Computed values

Within DFT-r2SCAN, BeZnSe2 (space group Pmc21) is found to have a volume of 19.9 Å³ per atom.

Within DFT-PBEsol, CdPb₂Se₃ (space group P3̄m1) (on the lattice of MgPb2Se3) is found to have a lowest optical phonon at the zone centre (negative if imaginary) of 52.43 cm⁻¹.

Mg2LaZn2 (space group I4/mmm) was studied in DFT-HSE06, where its bulk modulus equals 50 GPa.

BaSe₃ (space group P4̄2₁m) was studied in DFT-PBEsol, where its theoretical smallest direct gap equals 1.023 eV. As measured, it has a smallest direct gap of 1.7 eV (powder, optical absorption edge).

Within DFT-HSE06, fluorite CaF₂ (started as fluorite) is found to have a theoretical band gap of 9.35 eV. In experiments on it, the band gap is 12.0 eV.

BaPb₂SnTe₄ (space group P4/mmm) was studied in DFT-HSE06, where its theoretical smallest direct gap equals 1.213 eV and its hole mass (harmonic mean over directions) equals 0.223 m_e.

CScY₂Zn (space group P4/mmm) was studied in DFT-HSE06, where its bulk modulus equals 83 GPa.

STi₂Y (space group R3m) was studied in AM05 (remark: doubtful: it includes the strain energy of another functional's geometry), where its energy of formation equals -0.59 eV per atom.

Ag₂S₃Si (space group Cc) was studied in HISS (remark: doubtful), where its hole mass (harmonic mean over directions) equals 1.589 m_e.

Within DFT-r2SCAN, MgO₆Zn₅ (space group P3̄m1) (at 12 GPa) is found to have a lowest optical phonon at the zone centre (negative if imaginary) of 78.31 cm⁻¹, a mean electronic relative permittivity of 4.271, a long-wavelength refractive index (mean over directions) of 2.067 and a birefringence (extraordinary less ordinary index) of -0.018.

Within DD-RSH-CAM, BeLiO₄V (space group I4̄) is found to have a theoretical band gap of 7.51 eV.

Within DFT-r2SCAN, BeHgS₄Zn₂ (space group R3m) (+1.5% uniaxial strain along [1-100], other dimensions held) (remark: without LO-TO splitting) is found to have a top optical phonon of 592 cm⁻¹.